Task: estimate the revPBE result for CrMoO$_6$ (chromium molybdenum oxide) in P4/n, No. 85 (remark: doubtful: it includes the strain energy of another functional's geometry).
Answer: E$_{form}$ -1.56 eV atom⁻¹

Q: What does PET-MAD-S 1.6 (machine-learned potential) give for intermetallic ZrZn$_3$ in I4/mmm, No. 139?
A: The E$_{form}$ is -0.27 eV atom⁻¹.

Task: estimate the rSCAN result for C14 Laves phase TiFe2 in P63/mmc (remark: doubtful: it includes the strain energy of another functional's geometry).
Answer: E$_{form}$ -0.14 eV atom⁻¹
Measurements on TiFe2 (P63/mmc) find a formation enthalpy of -87.4 kJ/mol, or -0.302 eV/atom.

Q: What does MACE-MPA-0+D3(BJ) (machine-learned potential) give for ZnSnPSb in I212121?
A: The E$_{form}$ is -0.03 eV atom⁻¹.

Task: estimate the PBE result for Pb2GeSn in P3m1.
Answer: E$_{form}$ 0.26 eV atom⁻¹

Q: What does PBE+U give for CsVMoO$_6$ (cesium vanadium molybdenum oxide) in Imma, No. 74?
A: The E$_{form}$ is -2.23 eV atom⁻¹.

Q: What does PBEsol give for rock-salt VN in Fm-3m?
A: The E$_{form}$ is -1.12 eV atom⁻¹.
When VN (Fm-3m) is measured, the formation enthalpy is -218 kJ/mol (face centred cubic).

Task: estimate the PBEsol result for ZnSnO$_3$ (zinc tin trioxide) in C2/m, No. 12.
Answer: E$_{form}$ -1.58 eV atom⁻¹

Q: What does PET-OMAD-S (machine-learned potential) give for TiHfGe$_2$Si$_2$ in F222, No. 22?
A: The E$_{form}$ is -0.55 eV atom⁻¹.

Task: estimate the PBEsol result for PbSrSn$_2$O$_6$ (lead strontium tin oxide) in I$\bar{4}$2m, No. 121 (remark: doubtful: it includes the strain energy of another functional's geometry).
Answer: E$_{form}$ -1.85 eV atom⁻¹

Task: estimate the MACE-MPA-0 (machine-learned potential) result for ScFePd in Imma.
Answer: E$_{form}$ -0.40 eV atom⁻¹

Q: What does MACE-MPA-0 (machine-learned potential) give for TiGeO$_4$ in P2$_1$/c, No. 14?
A: The E$_{form}$ is -2.46 eV atom⁻¹.

Q: What does rSCAN give for Cd2MgS2Se in Imm2 (remark: doubtful: it includes the strain energy of another functional's geometry)?
A: The E$_{form}$ is -1.05 eV atom⁻¹.

Task: estimate the PBE+D3 result for Ga3Al2As2Sb3 in R3m.
Answer: E$_{form}$ -0.26 eV atom⁻¹

Q: What does r²SCAN give for HfTi$_2$NbN$_4$ (hafnium titanium niobium nitride) in P2/m, No. 10 (remark: doubtful: it includes the strain energy of another functional's geometry)?
A: The E$_{form}$ is -1.72 eV atom⁻¹.

Task: estimate the PBEsol result for AlAg$_2$BC$_2$ in P$\bar{6}$m2, No. 187.
Answer: E$_{form}$ 0.80 eV atom⁻¹

Task: estimate the PBE result for TaTi$_4$N$_5$ (tantalum titanium nitride) in P$\bar{6}$m2, No. 187 (remark: doubtful: it includes the strain energy of another functional's geometry).
Answer: E$_{form}$ -1.56 eV atom⁻¹

Q: What does PBE give for intermetallic Cu$_2$NiSn in Pmmn, No. 59?
A: The E$_{form}$ is -0.02 eV atom⁻¹.
Experimentally, Cu2NiSn (alloy, Fm-3m) has a formation enthalpy of -56.39 kJ/mol (298 K, tin solution drop calorimetry).

Q: What does WC give for MgCo$_2$O$_4$ (magnesium cobaltite) in Pmmn, No. 59 (remark: doubtful: it includes the strain energy of another functional's geometry)?
A: The E$_{form}$ is -1.66 eV atom⁻¹.

Task: estimate the MACE-MPA-0 (machine-learned potential) result for CaLu2ZrCu4 in R-3m.
Answer: E$_{form}$ -0.16 eV atom⁻¹

Q: What does PBE+D3(BJ) give for Ag$_2$As$_2$S$_3$Te$_3$ in Cm, No. 8 (remark: doubtful: it includes the strain energy of another functional's geometry)?
A: The E$_{form}$ is -0.01 eV atom⁻¹.

Q: What does PBE give for HfWCo$_2$Si$_2$ (hafnium tungsten cobalt silicide) in Pmc2$_1$, No. 26?
A: The E$_{form}$ is -0.65 eV atom⁻¹.

Q: What does PET-OMat-S (machine-learned potential) give for ZrTa$_2$W$_3$C$_6$ (zirconium tantalum tungsten carbide) in Cm, No. 8?
A: The E$_{form}$ is -0.27 eV atom⁻¹.

Q: What does LDA give for Ca$_3$CSe in Pm$\bar{3}$m, No. 221?
A: The E$_{form}$ is -0.72 eV atom⁻¹.